[PBEsol] SnGe7Si4 (space group P1), -1.6% biaxial strain in the (001) plane: wavenumber of the lowest-lying optical phonon at the Brillouin zone centre (negative if imaginary) = 59.78 1/cm
[HSE06+D3] PtS2Cl2 (space group C2/m, monoclinic), +2.4% [010] uniaxial strain, lateral dimensions fixed (remark: without LO-TO splitting): top zone-centre optical mode = 481 1/cm
[LDA] ZrMo2SiC4 (space group P3m1), -1% biaxial strain in the (10-10) plane: mean density of states in a window of roughly ±0.2 eV centred on EF = 0.346 states/eV per atom
[HSE06+D3(BJ)] SnSSe (space group P63mc, hexagonal): theoretical minimum direct band gap = 1.744 eV
[LAK] WAl2 (space group Cmcm, orthorhombic): formation enthalpy = -0.14 eV per atom
[MACE-MPA-0 (machine-learned potential)] CrMnAl (space group I4mm, tetragonal): incompressibility = 150 GPa
[MEAM (force field)] MoPt2-type VPt2 (space group Immm), -1.5% biaxial strain in the (010) plane: wavenumber of the lowest-lying optical phonon at the Brillouin zone centre (negative if imaginary) = 112.2 1/cm
[LDA] HgTe (space group P42/mnm, tetragonal), (001) plane strained biaxially by +1.5%: strain-induced change in total energy = 2.262 meV atom⁻¹, average in-plane stress (σxx + σyy)/2 (tensile > 0) = 0.739 GPa
[SCAN] TaTiMoRh (space group P4mm): formation enthalpy = -0.51 eV per atom
[r2SCAN] Ga3NAs2 (space group P3m1), +2.4% biaxial strain in the (10-10) plane, other dimensions held: wavenumber of the lowest-lying optical phonon at the Brillouin zone centre (negative if imaginary) = 61.12 1/cm
[LDA] AlSiTe3 (space group C2/m, monoclinic), (001) plane strained biaxially by +1%: theoretical energy band gap = 0.98 eV
[HSE06] In3Sn2 (space group P-3m1) (remark: without LO-TO splitting): top zone-centre optical mode = 122 1/cm
[PET-OMat-S (machine-learned potential)] Fe6Co4NiPd (space group C2/m, monoclinic): formation enthalpy = 0.02 eV per atom
[optB86b-vdW] CuAg (space group P6/mmm, hexagonal): theoretical energy band gap = 0.00 eV
[GAM] LaYCo2Ge2Si4 (space group Amm2, orthorhombic): formation enthalpy = -0.52 eV per atom
[r²SCAN+SOC] In5AlSb6 (space group P3m1, trigonal): formation enthalpy = -0.23 eV per atom
[r2SCAN] CuIn2PS2 (space group I-4m2, tetragonal): formation enthalpy = -0.55 eV per atom
[r2SCAN] Sc2SbSe (space group R-3m, rhombohedral) (remark: without LO-TO splitting): top zone-centre optical mode = 232 1/cm
[HSE06] HgSc4As4Se (space group R3m, rhombohedral), [11-20] axis strained uniaxially by -1.5%: V/N = 28.5 Å^3/atom
[PET-OMat-S (machine-learned potential)] ZnSe (space group R3m), -1% biaxial strain in the (0001) plane (remark: without LO-TO splitting): top zone-centre optical mode = 228 1/cm; vs measured: unstrained ZnSe (zinc blende, F-43m): highest zone-centre phonon = 205 cm⁻¹ (powder, 300 K, Raman scattering)
[HSE06] Nb2VRh (space group P4/mmm), +1.5% biaxial strain in the (001) plane: wavenumber of the lowest-lying optical phonon at the Brillouin zone centre (negative if imaginary) = 68.82 1/cm
[HSE06] Mg2Sc2MoWO8 (space group C2/m, monoclinic), at a pressure of 10 GPa (remark: not the ground state): theoretical energy band gap = 1.50 eV
[rev-vdW-DF2] Zn2Cd2SeTe3 (space group C2, monoclinic), constrained to the Zn2Cd2STe3 lattice: theoretical minimum direct band gap = 0.749 eV
[PBEsol] BaAu (space group P63/mmc, hexagonal): V/N = 39.2 Å^3/atom; vs measured: BaAu (Pnma): volume = 32.83 Å³/atom (diffraction)